Calculated properties

Q: What does r²SCAN give for InGaO3 (R-3, No. 148)?
A: The cell volume per atom is 11.2 Å^3/atom.
In the lab, InGaO3 (P63/mmc) shows a volume of 11.42 Å³/atom (diffraction).

Task: estimate the PBE result for V4Co6BGe6 (P-31m, No. 162).
Answer: a 7.075 Å and lattice parameter c 5.016 Å

Q: What does PET-OMat-S (machine-learned potential) give for Ir3HgN (Pm-3m, No. 221)?
A: The VRH shear modulus G is 42.86 GPa, the E_Hill is 121.2 GPa, the elastic constant C11 is 293.1 GPa, the elastic constant C12 is 203.2 GPa, the elastic constant C44 is 41.53 GPa and the polycrystalline Poisson's ratio ν (Hill average) is 0.413.

Task: estimate the LDA result for In2PSb (P3m1, No. 156) (at 3 GPa).
Answer: a 4.246 Å, lattice parameter c 7.044 Å, mass per unit volume 5.772 g/cm3, ⟨dNN⟩ 2.555 Å, minimum first-shell distance around P 2.491 Å and d_max from P to its first coordination shell 2.553 Å

Q: What does HSE06@PBE give for Al3InN4 (Cm, No. 8) (+1.5% uniaxial strain along [010])?
A: The computed Eg^dir is 3.547 eV.

Q: What does r²SCAN give for Al3P2As (P3m1, No. 156) (-1.6% biaxial strain in the (0001) plane)?
A: The computed Eg^dir is 2.829 eV.

Task: estimate the r²SCAN result for a 2D form of Sb2SeTe2 (-1.5% uniaxial strain along a shortest lattice vector).
Answer: ⟨dNN⟩ 2.943 Å, separation of the outermost nuclei along the surface normal 7.285 Å, minimum first-shell distance around Sb 2.802 Å, d_max from Sb to its first coordination shell 3.169 Å and transverse in-plane strain ε_trans 0.440 %

Task: estimate the r²SCAN result for h-BN (P63/mmc) (+2% biaxial strain in the (0001) plane, other dimensions held).
Answer: computed Eg 3.91 eV
Measurements on unstrained BN (hexagonal, P63/mmc) find a band gap of 5.9 eV (direct).

Task: estimate the PBEsol result for GeSi3O8 (P312, No. 149) (P312 order with 38% unlike pairs).
Answer: E_form -2.46 eV atom⁻¹

Q: What does PBE give for matlockite (PbFCl) (P4/nmm) (-1.5% biaxial strain in the (001) plane)?
A: The strain energy Es is 2.071 meV/atom and the half-trace of the in-plane stress tensor (compression negative) is -0.982 GPa.

Q: What does PBE give for Zn2SeTe (P3m1, No. 156) (+4.5% shear strain between [11-20] and [1-100])?
A: The ⟨dNN⟩ is 2.529 Å, the minimum first-shell distance around Se is 2.485 Å and the d_max from Se to its first coordination shell is 2.572 Å.

Q: What does TPSS give for PdNi2Si3 (P4mm, No. 99) (remark: doubtful: it includes the strain energy of another functional's geometry)?
A: The E_form is -0.46 eV atom⁻¹.

Q: What does vdW-DF give for HgTaO3 (Pm-3m)?
A: The lowest q = 0 optical phonon frequency ν_opt (minus sign if imaginary) is -149.2 1/cm.

Task: estimate the LDA result for BaSrO2 (Imma, No. 74) (P-1 order).
Answer: energy relative to the ordered R-3m structure 17.82 meV/atom

Task: estimate the r²SCAN result for SrTiO3 (P63/mmc) (+2% uniaxial strain along [1-100]).
Answer: cell volume per atom 12.4 Å^3/atom
Experimentally, unstrained SrTiO3 (Pm-3m) has a volume of 11.91 Å³/atom (diffraction).

Q: What does PET-MAD-S 1.6 (machine-learned potential) give for zinc-blende mercuric selenide (+2.4% biaxial strain in the (111) plane, other dimensions held)?
A: The lowest q = 0 optical phonon frequency ν_opt (minus sign if imaginary) is 95.39 1/cm.

Q: What does LAK give for monoclinic AlNbO4 (C2/m) (+2.4% uniaxial strain along [100])?
A: The cell volume per atom is 12.0 Å^3/atom.

Task: estimate the r²SCAN result for Ba3GaPO7 (P63mc, No. 186).
Answer: harmonic mean of the directional hole effective masses 1.514 mₑ

Q: What does TPSS give for PdPtP (P-62m, No. 189)?
A: The cell volume per atom is 14.7 Å^3/atom.

Q: What does PBEsol give for B2 PdIn (-1% uniaxial strain along [001])?
A: The density of electronic states g(E) within roughly 0.2 eV on either side of the Fermi level is 0.352 states/eV per atom, the average Fermi velocity is 10.34 10⁵ m/s, the strain energy Es is 0.294 meV/atom and the applied uniaxial stress (σ > 0 for tension) is -0.475 GPa.

Q: What does PET-MAD-S 1.6 (machine-learned potential) give for Hf4S4SeTe3 (R3m)?
A: The compression modulus is 40 GPa.

Task: estimate the GFN1-xTB (tight binding) result for hcp palladium (P63/mmc, No. 194).
Answer: lowest q = 0 optical phonon frequency ν_opt (minus sign if imaginary) 59.41 1/cm

Task: estimate the PET-OMAD-S (machine-learned potential) result for SiGe (Imm2, No. 44).
Answer: lowest q = 0 optical phonon frequency ν_opt (minus sign if imaginary) 94.89 1/cm

Q: What does AM05 give for a 2D form of VReS4?
A: The ionization energy is 5.72 eV.

Q: What does rSCAN give for In4GaPSb4 (Cm, No. 8) (remark: doubtful: it includes the strain energy of another functional's geometry)?
A: The E_form is -0.24 eV atom⁻¹.

Task: estimate the PBE result for cubic gallium(III) phosphide.
Answer: cell volume per atom 21.2 Å^3/atom
In experiments on it, the volume is 20.24 Å³/atom (diffraction).

Task: estimate the PBEsol result for Si2GeO6 (C222, No. 21) (-3% biaxial strain in the (100) plane).
Answer: strain energy Es 13.56 meV/atom and half-trace of the in-plane stress tensor (compression negative) -4.687 GPa

Q: What does r²SCAN give for AgPd2Ge (Fm-3m, No. 225)?
A: The density of electronic states g(E) within roughly 0.2 eV on either side of the Fermi level is 0.415 states/eV per atom and the average Fermi velocity is 8.141 10⁵ m/s.

Task: estimate the PBEsol result for VNbAs2Cl2 (P2/m, No. 10).
Answer: cell volume per atom 19.0 Å^3/atom

Q: What does SevenNet-0 (machine-learned potential) give for Sc2Mo4Al3C3 (Cmcm, No. 63) (+1.6% biaxial strain in the (001) plane)?
A: The cell volume per atom is 14.6 Å^3/atom.

Q: What does PBE give for a 2D form of germanium oxide?
A: The ionization energy is 8.40 eV.

Q: What does PBEsol give for Ca3Hf3Cd2C2 (P-4m2, No. 115)?
A: The density of electronic states g(E) within roughly 0.2 eV on either side of the Fermi level is 0.868 states/eV per atom.